First-principles data

At the GGA-PBEsol level, cadmium replacing zinc (Cd_Zn) (site 2 of 2) in MgO4Zn3 [Cmmm] (sublattice concentration 1/12) shows a calculated widest band gap in the vicinity of the Fermi level of 1.046 eV and a calculated gap between the highest occupied and lowest unoccupied levels of 1.046 eV. In the lab, Mg0.25Zn0.75O (alloy, wurtzite, P63mc) shows a band gap of 3.8 eV (film, 300 K, optical absorption).
At the CAM-B3LYP level, tellurium replacing hafnium (Te_Hf) in 1T-HfSe2 [P-3m1] (11.1% Te substitution) shows a calculated widest band gap in the vicinity of the Fermi level of 4.010 eV and a calculated gap between the highest occupied and lowest unoccupied levels of 4.010 eV. When undoped HfSe2 (P-3m1) is measured, the band gap is 1.1 eV.
According to HSE, bismuth replacing selenium (Bi_Se) in Cd2MgS2Se [Imm2] (sublattice concentration 1/5) has a calculated widest band gap in the vicinity of the Fermi level of 0.938 eV, a calculated gap between the highest occupied and lowest unoccupied levels of 0.938 eV, a total magnetic moment per cell of 1 μB and a max. atomic spin moment m_s of 0.292 μB.
According to RS-DDH, a neutral cobalt antisite on the strontium site (Co_Sr) in melilite-type CoGe2O7Sr2 (48 atoms/cell) has a calculated widest band gap in the vicinity of the Fermi level of 3.984 eV, a calculated gap between the highest occupied and lowest unoccupied levels of 3.984 eV, a total magnetic moment per cell of 15 μB and a max. atomic spin moment m_s of 2.647 μB.